## PbCdSnSe3 (P3m1)
DFT-r2SCAN results
formation enthalpy: -0.6 eV per atom

## TiTa2Mo5 (I4/mmm), uniaxial [110] strain of +0.8%
DFT (LDA) results
electronic density of states near the Fermi level (within about 0.2 eV): 0.771 states/eV per atom

## VNi7 (Fm-3m)
DFT-PBEsol results
cell volume per atom: 11 Å^3/atom

## Ti4InN2S (P-6m2)
DFT-HSE06 results
C33: 316.4 GPa
C44: 120.5 GPa
ν (Hill average): 0.221
vL (polycrystal): 7.260 km s⁻¹
transverse elastic wave velocity in the polycrystal: 4.347 km s⁻¹
Debye temperature derived from elastic moduli: 608.1 K

## BaCo3Ni2 (P6/mmm)
DFT-PBEsol results
formation enthalpy: 0.3 eV per atom

## Pb2MgZnS4 (Pmm2)
DFT-PBEsol results
remark: doubtful
average high-frequency dielectric constant: 11.69
n_avg (long-wavelength limit, mean over directions): 3.419

## Cu6Pb (R-3m)
PET-MAD-S 1.6 (machine-learned potential) results
remark: without LO-TO splitting
highest optical phonon frequency at Γ: 217 1/cm

## Ir3TiAl4 (P2/m), with the lattice vectors of Ir3CuAl4
DFT-PBEsol results
R(589 nm): 52.23 %
refractive index at 589 nm: 3.395
extinction coefficient k at 589 nm: 3.019
refractive index at 193 nm: 1.901
extinction coefficient k at 193 nm: 2.058

## TiMo2Ni (R-3m)
HSEsol results
calculated band gap: 0.0 eV

## Ag2CuSn9 (C2/m), with the lattice vectors of Ag2CuIn9
DFT-PBEsol results
avg. NN distance rNN: 2.812 Å
mean radius of the first coordination shell around the tin site: 3.184 Å

## C6H7NO3 (P21/m), at p = 3 GPa
r2SCAN+rVV10 results
remark: doubtful
directionally averaged hole effective mass (harmonic mean): 1.967 mₑ

## Pb4BiSbBr2 (Cmmm)
SevenNet-l3i5 (machine-learned potential) results
total energy with respect to the P2/m-ordered phase: 84.73 meV atom⁻¹

## Rb2SrZn2S4 (C2/m), with the lattice vectors of Cs2SrZn2S4
DFT-HSE06 results
calculated minimum direct band gap: 3.257 eV

## ilmenite-type ZnTiO3 (R-3), +1% uniaxial strain along [0001]
DFT-r2SCAN results
cell volume per atom: 10 Å^3/atom

## C12H14Cl2N2O8 (P-1), at 3 GPa
rVV10 results
calculated band gap: 3.3 eV

## VB4 (Immm)
DFT-r2SCAN results
cell volume per atom: 8 Å^3/atom

## NaFe2BiO6 (R3), spin-paired calculation
DFT-r2SCAN results
cell volume per atom: 10 Å^3/atom

## Ni3Pd (I4/mmm)
DFT-r2SCAN results
transverse elastic wave velocity in the polycrystal: 2.949 km s⁻¹
Debye temperature derived from elastic moduli: 432.2 K

## CsPtO6I (P312)
DFT-PBEsol results
remark: doubtful
avg. NN distance rNN: 2.060 Å
a-axis length: 5.206 Å

## PbZn3Te4 (R3m)
DFT-HSE06 results
calculated band gap: 1.2 eV

## Cd2Mg3S3Se2 (Imm2), ε_biax = -0.8% in the (010) plane
optB88-vdW results
directionally averaged hole effective mass (harmonic mean): 0.500 mₑ

## Ni2CuAl5 (Imm2), on the lattice of Ni2AgAl5
DFT-HSE06 results
electronic density of states near the Fermi level (within about 0.2 eV): 0.319 states/eV per atom

## BiGa2AlN4 (C2)
DFT-PBEsol results
remark: doubtful: it relaxed to a cell whose proportions differ from the given one's by over 8%
cell volume per atom: 13 Å^3/atom

## Nb2CoIrNi8 (P-4m2), uniaxial [100] strain of +0.8%
DFT-r2SCAN results
electronic density of states near the Fermi level (within about 0.4 eV): 0.747 states/eV per atom
spin polarization near the Fermi level: -23.08 %
max. atomic spin moment ms: 1.830 μB

## LiGa6Al (P4/mmm), at p = 10 GPa
DFT-PBEsol results
cell volume per atom: 15 Å^3/atom

## CoAu3 (I4/mmm)
DFT-r2SCAN results
remark: not the ground state
electronic density of states near the Fermi level (within about 0.2 eV): 0.347 states/eV per atom
Fermi velocity averaged over the Fermi surface: 6.232 10⁵ m/s
spin polarization near the Fermi level: -23.55 %
max. atomic spin moment ms: 2.231 μB
orbital magnetic moment of the most magnetic element: 0.096 μB

## La6WO12 (R-3)
DFT-HSE06 results
calculated band gap: 4.7 eV

## La2Rh4PtBi3 (P-4m2)
N12 results
electronic density of states near the Fermi level (within about 0.2 eV): 0.521 states/eV per atom

## SrMnSb2 (P4/nmm)
DFT-HSE06 results
max. atomic spin moment ms: 4.462 μB
observed: SrMnSb2 (orthorhombic Pnma): ordered moment = 4 μB (single crystal, for Mn, 80 K, single-crystal neutron diffraction)

## Ag6Ge2O7 (P21), uniaxial [001] strain of +2%
r2SCAN+D3(BJ) results
cell volume per atom: 14 Å^3/atom
observed: unstrained Ag6Ge2O7 (P21): volume = 14.50 Å³/atom (diffraction)

## KAl2TaO6 (R-3)
DFT-r2SCAN results
remark: doubtful
directionally averaged hole effective mass (harmonic mean): 1.988 mₑ

## 1T-TiS2
DFT (LDA) results
B0: 52 GPa
observed: bulk modulus = 45.9 GPa (by x-ray diffraction under pressure)